First-principles data

At the r²SCANh level, Ga23Sn6IrO48 (P1) shows a calculated E_gap of 1.21 eV.
At the r2SCAN meta-GGA level, hexagonal manganese indium nitride Mn2InN (P63/mmc) shows a maximum atomic magnetic moment μ_max of 3.43 Bohr magnetons, a volume magnetization μ0M of 0.00 T, a magnitude of the spin polarization at the Fermi level of 0.00 % and an energy of the lowest non-ferromagnetic order relative to the ferromagnetic state of -256 meV per magnetic atom.
At the HSE06 hybrid DFT level, monoclinic titanium oxide TiO2 (P21/c) shows a ΔHf of -3.18 eV atom⁻¹. In experiments on TiO2 (P42/mnm), the formation enthalpy is -943.9 kJ/mol (298 K, CODATA review of thermochemical data).
According to HSE06 hybrid DFT, monoclinic Pt4Br7F9 (Pm) has a calculated smallest direct gap of 1.96 eV and a calculated SOC-corrected band gap of 1.68 eV.
At the r2SCAN meta-GGA level, the (113) surface plane of monoclinic titanium nickel silicide Ti3NiSi3 (C2/m) (treated as non-magnetic) shows a work function Φ of 4.64 eV.
At the r2SCAN meta-GGA level, a hydrogen interstitial defect in orthorhombic Na-Au-In-Sn compound NaAuIn3Sn (Cmcm) shows a binding energy of a single interstitial H atom of -0.68 eV, a relaxation volume of one H interstitial of 7.6 Å³ and a net spin moment change of the simulation cell after inserting one hydrogen atom of 0.00 Bohr magnetons.
According to r²SCAN+rVV10, rock-salt InSe (Fm-3m) has a shear modulus of 14 GPa and a Young's modulus (Y) of 39 GPa.
At the r2SCAN meta-GGA level, the sodium self-interstitial in monoclinic Na2CaAl2SiO12P2 (Cc) shows a binding energy of a single interstitial Na atom of -1.24 eV, a relaxation volume of one Na interstitial of 12.3 Å³, an intercalation voltage for one added Na atom of -1.24 V and a net spin moment change of the simulation cell after inserting one sodium atom of 1 Bohr magnetons.